Calculated properties

Crystal & Symmetry & Method & Result & measured \\
\hline
NaCuHfSe$_{3}$ & No. 62 & DFT-r2SCAN & volume 22.2 Å3/atom & volume 22.00 Å³/atom (diffraction) \\
Rh$_{3}$B & No. 62 & r2SCAN+DMFT at 600 K with a fixed double counting, paramagnetic & paramagnetic DMFT band gap 0.0 eV; DFT+DMFT mass enhancement factor 1.25; Sommerfeld coefficient γ per formula unit from DMFT 13.4 mJ/(mol K²); largest equal-time local moment ⟨m_z²⟩^(1/2) from dynamical mean-field theory (DMFT) 1.28 μ_B; maximum single-axis long-lived local moment of the paramagnetic phase from DMFT 0.15 μ_B & - \\
NaLaRuH$_{6}$ & No. 216 & the RPA on a reaction (on r2SCAN's orbitals) & energy cost of H$_{2}$ loss within the random-phase approximation (RPA) 1.26 eV per molecule & - \\
hexagonal YMnO$_{3}$ & No. 185 & a learned potential, quasi-harmonic to first order, on a structure that the potential relaxed and DFT didn't & thermal expansion coefficient along the c axis at room temperature from a machine-learned potential 0.9 10⁻⁶/K & - \\